According to r²SCAN, hcp zinc (#194) (no spin) has a volume per atom of 14.4 A^3/atom. Experimentally, Zn (P63/mmc) has a volume of 15.21 Å³/atom (diffraction).
At the a learned potential, Reuss's bound at 300 K, on a structure that the potential relaxed and DFT didn't level, Cr₂V₃B₆ (#65) shows a KR (300 K, MLIP) of 272.6 GPa.
At the r²SCAN level, PtIr₂Sc₄ (#227) shows a density ρ of 9.35 g cm⁻³, a ΔE vs. competing phases of 339 meV/atom, an atomization energy per atom of 5.89 eV atom⁻¹ and a N(EF) of 0.81 per eV per atom.
According to r²SCAN, Zn₂Si₃O₈ (#212) has a magnetic moment per atom of 0.00 Bohr magnetons per atom.